Simulation summary

Q: What does DFT-r2SCAN give for Hf2ZrVO8 in Cmmm, no. 65 (ε_biax = -3.6% in the (001) plane)?
A: The lattice constant a is 6.446 Å, the lattice constant b is 6.485 Å, the lattice constant c is 6.513 Å, the density is 7.650 g/cm³, the mean distance to the nearest neighbour is 1.963 Å and the shortest distance from Zr to its first shell of neighbours is 2.007 Å.

Task: estimate the DFT (LDA) result for Ge4SSe3 in Pm, no. 6 (remark: doubtful: it includes the strain energy of another functional's geometry).
Answer: energy of formation -0.24 eV/atom

Task: estimate the DFT-PBEsol result for TaWRu2 in Pmmm, no. 47.
Answer: volume 15.1 Å³/atom

Q: What does DFT-r2SCAN give for ScTlS2 in P63/mmc (+3.6% shear strain between [0001] and [1-100]) (remark: doubtful)?
A: The mean electron mass is 1.01 m_e.

Task: estimate the MACE-MPA-0 (machine-learned potential) result for Al2H3P3O9 in P63/m, no. 176.
Answer: volume 11.8 Å³/atom
In experiments on it, the volume is 11.14 Å³/atom (293 K, diffraction).

Q: What does DFT-PBE give for CsRbSc2Se4 in C2/m (remark: doubtful)?
A: The mean electron mass is 0.66 m_e.

Task: estimate the PET-MAD-S 1.6+D3(BJ) (machine-learned potential) result for ferroelectric LiNbO3 in R3c (-1% uniaxial strain along [11-20]).
Answer: energy relative to the unstrained cell 0.582 meV/atom and uniaxial stress, positive in tension -1.777 GPa

Task: estimate the PET-OMat-S (machine-learned potential) result for PVO4 in Cmmm, no. 65 (ε_biax = -2.4% in the (001) plane).
Answer: volume 8.9 Å³/atom
Experimentally, unstrained PVO4 (Cmcm) has a volume of 10.65 Å³/atom (diffraction).